Compound  Symmetry  Case  measured  Method  Remark  Calculated band gap [eV]
BaPdP  I41md, no. 109  (100) facet, slab thickness = 10.9 Å  -  hybrid DFT (HSE06)  -  0.00
thallium manganese chloride  Pnma, no. 62  (010) facet, slab thickness = 3.8 Å  -  hybrid DFT (HSE06)  -  5.05
Ti4MoN4  I4/m  -  -  hybrid DFT (HSE06)  -  0.00
Nb5Sn  Cmmm, no. 65  (100) facet, slab thickness = 6.9 Å  -  EV93  -  0.00
platinum tetrafluoride  I41md, no. 109  -  -  DFT (PBEsol)  doubtful: two programs disagree under PBEsol  1.23
BeZnGe2As4  I-42m, no. 121  (100) facet, slab thickness = 8.3 Å  -  DFT (PBEsol)  -  0.00
KAuCl2  C2/m  (100) surface, 4.1 Å film  -  hybrid DFT (HSE06)  -  5.16
LaPtPdGa2  P4/nmm, no. 129  (100) facet, slab thickness = 4.3 Å  -  HSE12s  -  0.00
Zr4FeAg  P4/mcc, no. 124  -  -  AM05  -  0.00
RuPb2  I4/mcm, no. 140  -  -  BLYP  -  0.00
Ta2Ru5Rh  Amm2, no. 38  -  -  DFT (PBEsol)  -  0.00
Sn4Hg2Se3Te3  Pm, no. 6  -  -  PBE0-1/3  -  1.74
MoSeTe  Pnnm, no. 58  free-standing 2D crystal, 1L  -  OFR2  -  1.38
Zn2SnO4  Cmmm  -  -  DFT (PBEsol)  -  0.61
Zr5RuFe4  P4/mmm, no. 123  (110) facet, slab thickness = 8.9 Å  -  hybrid DFT (HSE06)  -  0.00
thallium chloride  Fm-3m, no. 225  (001) facet, slab thickness = 12.7 Å  bulk TlCl (Pm-3m): band gap 3.2 eV (single crystal, luminescence excitation spectra)  GW (G0W0@r2SCAN)  -  5.12
Cd3Zn2S2Te3  R3m, no. 160  (11-20) facet, slab thickness = 6.4 Å  -  GAM  -  1.68
Ta2NbGa2  P4/mbm  -  -  hybrid DFT (HSE06)  -  0.00
LaIrZn  Pnma, no. 62  (010) facet, slab thickness = 8.3 Å  -  hybrid DFT (HSE06)  -  0.00
MgHfSn2  R-3m  -  -  optB86b-vdW  -  0.00
AuAg5Zn6  Cmmm  (010) surface, 13.1 Å film  -  DFT (r2SCAN)  -  0.00
In2Al2GaP4As  Imm2, no. 44  -  -  DFT (PBEsol)  -  1.25
Sn6B3O9BrCl2  R3, no. 146  -  -  DD-r2SCANH  -  4.22
TaPt2Se5Te  Cm, no. 8  -  -  vdW-DF3-opt1  -  0.00
Au2Ag8In  C2/m, no. 12  -  -  hybrid DFT (HSE06)  -  0.00
NiCu3  P-6m2, no. 187  (11-20) facet, slab thickness = 7.5 Å  bulk Cu0.75Ni0.25 (alloy, Fm-3m): band gap 0 eV (metallic, no gap)  hybrid DFT (HSE06)  -  0.00
Sr2Pd2Ga  Immm, no. 71  (100) facet, slab thickness = 4.3 Å  -  rMGGAC  -  0.00
Nb2In  P21/m, no. 11  -  -  OFR2  -  0.00
rhombohedral sodium azide  -  (10-10) facet, slab thickness = 7.4 Å  -  hybrid DFT (HSE06)  -  2.44
Ba2PI  R-3m, no. 166  (11-20) facet, slab thickness = 4.7 Å  -  HSE12+SOC  -  2.20
Ba2Zn2GeSn  P-6m2  -  -  AM05  -  0.00
GaAl4As4Sb  C2, no. 5  -  -  B1WC  -  1.65